Computed values

At the HSE06 level, MoCr4Ga (F-43m) shows a bulk modulus of 255 GPa. At the PET-OMat-S (machine-learned potential) level, W₃Ta₂NbAl₂ (No. 6) shows a bulk modulus of 199 GPa. At the optB88-vdW level, LaTlS2 (R-3m) (on the lattice of LaTlSe2) shows a bulk modulus of 27 GPa. At the PET-OMat-S (machine-learned potential) level, V2PdAu (P4/mmm) (on the lattice of V2PdCu) shows a bulk modulus of 308 GPa. At the r2SCAN level, Sc₄Ag₂HgAl (No. 166) (with the lattice vectors of Sc₄Ag₂ZnAl) shows a bulk modulus of 101 GPa. At the PBEsol level, EuB₆ (No. 221) shows a bulk modulus of 160 GPa. In the lab, it shows a bulk modulus of 139 GPa (powder, 295 K, synchrotron X-ray diffraction to 30 GPa in neon). According to HSE06, Rh₇Tl (No. 225) has a bulk modulus of 250 GPa. According to PBEsol, Nb4Ru5Ag (C2/m) has a bulk modulus of 237 GPa. According to PET-OMat-S (machine-learned potential), CuAl₃As₂Te₂ (No. 115) has a bulk modulus of 58 GPa. According to PBEsol, ZrCr₂AlC₂ (No. 194) has a bulk modulus of 163 GPa. According to HSE06+D3, Kr (P63/mmc) has a bulk modulus of 2 GPa. As measured, Kr (fcc, Fm-3m) has a bulk modulus of 3.5 GPa (low temperature). At the PBEsol level, Ti₃MoRu₂ (No. 123) shows a bulk modulus of 217 GPa. At the PBEsol level, RhPd₃Cu₄ (No. 139) shows a bulk modulus of 193 GPa. According to PBEsol, MnS (No. 136) (with the lattice vectors of CdS) has a bulk modulus of 32 GPa. Experiment gives unstrained MnS (alabandite, Fm-3m) a bulk modulus of 72 GPa (powder, isothermal, static compression). According to MACE-MPA-0 (machine-learned potential), Ba4PtAu (C2/m) has a bulk modulus of 10 GPa. According to PBEsol, CrCo₂Sn (No. 225) has a bulk modulus of 200 GPa. According to PET-OMat-S (machine-learned potential), SrCo2B2 (Fddd) has a bulk modulus of 135 GPa. At the MACE-MPA-0 (machine-learned potential) level, TaS (No. 109) shows a bulk modulus of 264 GPa. At the r2SCAN level, diamond (C) shows a bulk modulus of 450 GPa. Experiment gives it a bulk modulus of 443 GPa (diamond, 298 K). According to HSE06, D022 TaPd₃ (No. 139) has a bulk modulus of 232 GPa. At the PBEsol level, Al₂Te₃ (No. 44) (with the lattice vectors of Ga₂Te₃) shows a bulk modulus of 31 GPa. According to PBEsol, Mg₃Cu₄In (No. 139) has a bulk modulus of 85 GPa. According to PET-OMat-S (machine-learned potential), Sc₄GeSe₃ (No. 65) has a bulk modulus of 77 GPa. According to rev-vdW-DF2, InTe₂ (No. 164) has a bulk modulus of 45 GPa. According to PBEsol, double perovskite Ba₂MnWO₆ (remark: not the ground state) has a bulk modulus of 115 GPa. At the PET-OMat-S (machine-learned potential) level, SrGd₂NiO₅ (No. 71) shows a bulk modulus of 125 GPa. According to SevenNet-0 (machine-learned potential), WPt₆Zn (No. 123) has a bulk modulus of 213 GPa. At the HSEsol level, Ti3Ga3Al2 (Pmmm) shows a bulk modulus of 126 GPa. According to PBEsol, BaSeBr (No. 71) (with the lattice vectors of BaSBr) has a bulk modulus of 28 GPa. According to PBEsol, NaCaTlGe (No. 216) has a bulk modulus of 36 GPa. At the PBEsol level, PdPt₅B₂ (No. 71) (with the lattice vectors of PdNi₅B₂) shows a bulk modulus of 839 GPa. According to PBEsol, Zr₂Ni₄GaSb (No. 164) has a bulk modulus of 166 GPa.